Simulation summary

Task: estimate the DFT (PBEsol) result for rhenium molybdenum boride (ReMoB2) [Amm2].
Answer: cell volume per atom 10.0 Å³ per atom

Q: What does hybrid DFT (HSE06) give for scandium platinum arsenide (ScPtAs) [F-43m]?
A: The ΔEf is -1.35 eV/atom.

Task: estimate the PET-OMAD-S (machine-learned potential) result for NbB [Pnma].
Answer: cell volume per atom 11.2 Å³ per atom
Measurements on NbB (Cmcm) find a volume of 11.39 Å³/atom (diffraction).

Task: estimate the DFT (LDA) result for CaFe2Si2 [I4/mmm] (-2% uniaxial strain along [100]).
Answer: net magnetization 0.54 μB per atom

Task: estimate the hybrid DFT (HSE06) result for GaB2Sb3 [P3m1] (remark: doubtful).
Answer: computed band-gap energy 0.22 eV

Task: estimate the AM05 result for TiAl3-type Pt3Ta.
Answer: cell volume per atom 15.3 Å³ per atom
In experiments on Pt3Ta (Pmmn), the volume is 15.39 Å³/atom (diffraction).

Q: What does DFT (r2SCAN) give for zirconium zinc nitride (Zr2ZnN) [C2/m]?
A: The computed band-gap energy is 0.00 eV.

Q: What does DFT (PBEsol) give for ordered YTe0.5S0.5 [R3m]?
A: The ΔEf is -1.82 eV/atom.

Q: What does vdW-DF-C09 give for intermetallic Rb2LiBi [Cmcm] (biaxially strained by +2% in the (001) plane, cell otherwise fixed)?
A: The energy difference ΔE with respect to the unstrained lattice is 3.355 meV atom⁻¹ and the ⟨σ∥⟩ (tension positive) is 0.642 GPa.

Task: estimate the hybrid DFT (HSE06) result for ScSbNi2O6 [R3] (-1% (11-20) biaxial strain) (remark: not the ground state).
Answer: relative change in the (11-20) interplanar spacing 0.844 %

Q: What does B3LYP give for Ca3SeC3 [P-6m2] (under uniaxial strain of -2.25% in the [0001] direction)?
A: The cell volume per atom is 19.2 Å³ per atom.

Q: What does DFT (LDA) give for Ca4AsS2Cl [I4/mmm]?
A: The ΔEf is -2.10 eV/atom.

Q: What does DFT (r2SCAN) give for Ti2Co2Cu [Immm]?
A: The calculated density is 7.025 g/cm^3, the mean nearest-neighbor separation is 2.310 angstrom, the a-axis length is 3.961 angstrom, the b-axis length is 4.913 angstrom, the c-axis lattice parameter is 6.732 angstrom and the mean bond length between the Cu site and its 4 nearest neighbours is 2.402 angstrom.

Q: What does hybrid DFT (HSE06) give for anti-ThCr2Si2-type BiGd2O2 (+2% (001) biaxial strain)?
A: The net magnetization is 2.80 μB per atom.

Task: estimate the r²SCAN+D3(BJ) result for TiSn2S3Se3 [P3m1].
Answer: cell volume per atom 23.3 Å³ per atom

Q: What does rVV10 give for WMoSe3Te [P3m1] (remark: without LO-TO splitting)?
A: The top zone-centre optical mode is 307 1/cm.

Task: estimate the DFT (PBEsol) result for intermetallic VTa5Pt2 [P-4m2].
Answer: isotropic aggregate VS 2.489 km/s and θD from the mean sound velocity 326.0 K

Task: estimate the HSE12s result for CdAu2GeTe4 [I-42m] (keeping the Au2CdSiTe4 lattice).
Answer: computed band-gap energy 0.00 eV

Task: estimate the MACE-MPA-0 (machine-learned potential) result for manganese osmium silicide (Mn2OsSi) [Pmmm] (+2.4% (100) biaxial strain).
Answer: cell volume per atom 12.4 Å³ per atom

Task: estimate the MS-PBEl result for intermetallic V2PdGa [P4/mmm].
Answer: cell volume per atom 13.8 Å³ per atom

Q: What does DFT (PBEsol) give for FePdNi [I4mm] (remark: without LO-TO splitting)?
A: The top zone-centre optical mode is 280 1/cm.

Task: estimate the DFT (PBEsol) result for intermetallic W2NiAl3 [R-3m] (under uniaxial strain of -4.5% in the [0001] direction, other dimensions fixed).
Answer: lowest zone-centre optic mode frequency (negative when imaginary) 126.8 1/cm

Task: estimate the HISS result for vanadium molybdenum telluride (V2MoTe6) [C2/m] (under uniaxial strain of -2.25% in the [010] direction, other dimensions fixed).
Answer: density of states within about 0.2 eV of the Fermi energy 0.207 states/eV per atom

Task: estimate the MACE-MPA-0 (machine-learned potential) result for mercury zinc sulfide (HgZn2S3) [R3m].
Answer: ΔEf -0.56 eV/atom